Simulation summary

According to DFT-PBEsol, CrSi2 in P6422 has a unit-cell parameter a of 4.376 angstrom, a lattice constant c of 6.327 angstrom, a volumetric mass density of 5.136 g/cm^3 and an average nearest-neighbor distance of 2.458 angstrom. When CrSi2 (P6422) is measured, a = 4.42, c = 6.35 Å (C40) and the density is 5 g/cm³ (C40, pycnometry).
At the GFN1-xTB (tight binding) level, InGa4ScN6 in Cm (remark: without LO-TO splitting) shows a highest Γ-point phonon frequency of 563 cm^-1.
According to revPBE, cubic perovskite BaTiO3 has a CBM effective mass of 0.63 m_0. Experimentally, BaTiO3 (P4mm) has an electron mass of 6.5 m_e.
At the DFT-r2SCAN level, HfSiO4 in Fmmm, orthorhombic (-1.6% uniaxial strain along [010]) shows a cell volume per atom of 23 Å³/atom. When unstrained HfSiO4 (I41/amd) is measured, the volume is 10.73 Å³/atom (diffraction).
According to DFT-HSE06, B2AsSb in P-4m2, tetragonal has a calculated lowest direct band-gap energy E_dir of 1.591 eV.
At the MEAM (force field) level, CoCu in P63/mmc, hexagonal (-0.8% uniaxial strain along [1-100]) shows an E_strained − E_unstrained of 0.464 meV per atom and a tension-positive uniaxial stress of -1.576 GPa.
According to MACE-MPA-0 (machine-learned potential), Pb3SnTi2O9 in P4/mmm, tetragonal (remark: without LO-TO splitting) has a highest Γ-point phonon frequency of 743 cm^-1.
At the DFT-PBE level, AgAlTe2 in P-3m1 (-1.5% biaxial strain in the (0001) plane) shows a lowest optical phonon frequency at Γ (imaginary shown as negative) of 45.30 cm^-1.
At the DFT-r2SCAN level, ordered PdAl0.75Ga0.25 in R3, rhombohedral shows an E_f of -0.9 eV per atom.
At the DFT-PBE level, La2SSe2 in P-6m2, hexagonal (+1.2% biaxial strain in the (10-10) plane) shows a calculated lowest direct band-gap energy E_dir of 1.593 eV.
At the DFT-PBEsol level, KMgYN2 in P-4m2, tetragonal shows a mh* (harmonic average over directions) of 2.391 m_0, a G_Hill of 17.85 GPa, a Hill-averaged Young's modulus of 46.78 GPa, a second-order elastic constant C11 of 102.2 GPa and a second-order elastic constant C12 of 62.28 GPa.
According to DFT-r2SCAN, GeC in P-6m2 has a density of electronic states g(E) within roughly 0.2 eV on either side of the Fermi level of 0.343 states/eV per atom and an avg. Fermi velocity vF of 10.55 10⁵ m/s.
At the MACE-MPA-0 (machine-learned potential) level, Ta2NbWC4 in P-6m2 (-3% biaxial strain in the (0001) plane) shows a cell volume per atom of 11 Å³/atom.
According to DFT-PBE, CaC2-type BaO2 (+3% uniaxial strain along [110]) has a cell volume per atom of 17 Å³/atom. In the lab, unstrained BaO2 (I4/mmm) shows a volume of 16.52 Å³/atom (diffraction).
According to DFT-PBEsol, Cu6MnO8 in R-3m has a density of electronic states g(E) within roughly 0.4 eV on either side of the Fermi level of 0.518 states/eV per atom, a spin polarisation of the electronic states near the Fermi level of 4.37 % and a maximum atom-resolved spin moment of 2.695 μ_B.
At the DFT (LDA) level, Fe4Co3Pt in P4/mmm, tetragonal shows a magnetic moment per atom of 2.0 μB/atom.
At the RPBE level, L10 MnAl shows a density of electronic states g(E) within roughly 0.2 eV on either side of the Fermi level of 0.533 states/eV per atom, an avg. Fermi velocity vF of 4.722 10⁵ m/s, a spin polarisation of the electronic states near the Fermi level of -41.86 % and a maximum atom-resolved spin moment of 2.328 μ_B. Measurements on MnAl (τ, P4/mmm) find an ordered moment of 1.94 μB (for Mn).
According to DFT-PBEsol, PtNi2Fe3 in P3m1, trigonal has an E_f of 0.0 eV per atom.
At the PBE+D2 level, Ga4TeSe2S in P3m1, trigonal (-3% biaxial strain in the (0001) plane) shows a calculated energy gap of 0.4 eV.
According to MACE-MPA-0 (machine-learned potential), Sr2ScTaO6 in P4/mmm, tetragonal has a lowest optical phonon frequency at Γ (imaginary shown as negative) of -87.74 cm^-1.
According to HSE06@PBE, NaAgLi2H8N4 in C2, monoclinic has a calculated energy gap of 3.5 eV.
At the GW (G0W0@PBEsol) level, NaMgAs in P63/mmc shows a calculated lowest direct band-gap energy E_dir of 1.112 eV.
At the DFT-PBEsol level, LiScAs2O7 in C2 (+2.4% uniaxial strain along [100]) shows a calculated lowest direct band-gap energy E_dir of 3.626 eV.
At the AM05 level, BaPbTi2O6 in Pmm2, orthorhombic (-1.5% biaxial strain in the (100) plane) (remark: doubtful: it relaxed to a cell whose proportions differ from the given one's by over 8%) shows a mh* (harmonic average over directions) of 1.214 m_0, an E_strained − E_unstrained of 3.629 meV per atom and a mean in-plane normal stress in the tension-positive convention of -2.895 GPa.
According to DFT-PBEsol, CuInW2O8 in P2, monoclinic (remark: doubtful) has a CBM effective mass of 1.99 m_0.
According to MACE-MPA-0 (machine-learned potential), ScIn2AlO6 in Cm, monoclinic has a cell volume per atom of 13 Å³/atom.
According to PET-OMat-S (machine-learned potential), MnTe in Cmc21, orthorhombic (+0.75% uniaxial strain along [010]) has a cell volume per atom of 32 Å³/atom. In experiments on unstrained MnTe (P63/mmc), the volume is 25.20 Å³/atom (diffraction).
At the MACE-MPA-0+D3(BJ) (machine-learned potential) level, AgCuIn2Se4 in I-4 shows a cell volume per atom of 26 Å³/atom.
According to MS2, LaTaO4 in P21/c, monoclinic has a mh* (harmonic average over directions) of 2.111 m_0.
At the DFT-PBE level, AuIn in P3m1, trigonal (-3% biaxial strain in the (0001) plane, other dimensions held) shows an average nearest-neighbor distance of 2.851 angstrom, a shortest Au–neighbor distance in the first coordination shell of 2.778 angstrom and a maximum first-shell bond length around gold of 2.851 angstrom.
According to PBE+D3(BJ), Ga4TeSeS2 in P3m1, trigonal (-1% biaxial strain in the (0001) plane) has a cell volume per atom of 24 Å³/atom.
According to DFT (LDA), GeS in R3m, rhombohedral has a cell volume per atom of 19 Å³/atom. Measurements on GeS (Pnma) find a volume of 20.54 Å³/atom (diffraction).